We ran DFT-PBE on Al2O3 (space group No. 36) and found that its calculated minimum direct band gap is 4.315 eV. Experimentally, Al2O3 (R-3c) has a band gap of 8.8 eV.
When PbCd5S3Se3 (space group No. 8) is calculated with r2SCAN0, the calculated minimum direct band gap is 3.079 eV.
When Mg2CdO3 (space group No. 12) (+0.75% (100) biaxial strain) is calculated with DFT (LDA), the calculated minimum direct band gap is 2.439 eV.
We ran DFT (LDA) on diamond (C) and found that its calculated minimum direct band gap is 5.638 eV. Experimentally, it has a smallest direct gap of 7.3 eV (diamond, 298 K).
When CdAl2Se2Te2 (space group No. 5) (-1.5% (001) biaxial strain) is calculated with HSE06@PBE, the calculated minimum direct band gap is 2.315 eV.
When ordered ZnS0.5Se0.5 (space group No. 115) (+0.5% (001) biaxial strain) is calculated with HSE06@PBE, the calculated minimum direct band gap is 2.501 eV.
When R-Nb2O5 is calculated with DFT-PBE, the calculated minimum direct band gap is 2.857 eV. Experiment gives Nb2O5 (orthorhombic T-phase, Pbam) a band gap of 3.42 eV (powder, UV-vis spectroscopy).
When ScNbO4 (space group No. 115) (P = 8 GPa) is calculated with DFT-PBEsol, the calculated minimum direct band gap is 2.251 eV. Experimentally, ScNbO4 (P2/c) has an optical gap of 4.8 eV (from a fit with excitons, not a Tauc plot, at room temperature, by diffuse reflectance, on a powder).
We ran HSE06@PBE on ZrSSe (space group No. 160) and found that its calculated minimum direct band gap is 1.014 eV.
When Y3ScGa2N6 (space group No. 47) is calculated with LAK, the calculated minimum direct band gap is 0.462 eV.
We ran HSE06@PBE on Ba2BiTaO6 (space group No. 87) (+2.4% axial strain in the [001] direction) and found that its calculated minimum direct band gap is 3.815 eV. When Ba2BiTaO6 (R-3) is measured, the band gap is 3.2 eV (film, 40 nm, optical absorption).
We ran DFT (r2SCAN) on HfSiC2 (space group No. 186) and found that its calculated minimum direct band gap is 1.395 eV.
When Ag2Bi2SO3 (space group No. 44) is calculated with PBE+D3(BJ), the calculated minimum direct band gap is 0.464 eV.
We ran GLLB-SC on GeSnSi4N8 (space group P1) (+2.4% uniaxial strain along [100]) and found that its calculated minimum direct band gap is 4.559 eV.
When ZnTeO4 (space group F-43m) is calculated with PBE0@PBE, the calculated minimum direct band gap is 4.346 eV.
When Cs2PdC2 (space group P-3m1) is calculated with DFT (LDA), the calculated minimum direct band gap is 1.701 eV.
When SnPtS4 (space group No. 10) (-2% (100) biaxial strain) is calculated with GW (G₀W₀@PBE), the calculated minimum direct band gap is 2.158 eV.
When ordered PbZr0.5Ti0.5O3 (space group No. 160) ((0001) in-plane biaxial strain of +1%, no out-of-plane cell relaxation) is calculated with HSE03, the calculated minimum direct band gap is 4.029 eV.
We ran GW (G₀W₀@PBE) on GeSi2O6 (space group No. 5) and found that its calculated minimum direct band gap is 8.055 eV.
When LuNbO4 (space group No. 65) is calculated with hybrid DFT (HSE06), the calculated minimum direct band gap is 3.770 eV.
We ran HSE06@PBE on ordered Al0.25Ga0.75P (space group No. 8) and found that its calculated minimum direct band gap is 2.313 eV.
When ZrNbNO3 (space group No. 4) is calculated with GW (G₀W₀@PBEsol), the calculated minimum direct band gap is 3.765 eV.
We ran HSEsol on InBNP (space group P3m1) and found that its calculated minimum direct band gap is 0.652 eV.
We ran HSE06@PBE on PbZrO3 (space group No. 38) and found that its calculated minimum direct band gap is 3.958 eV.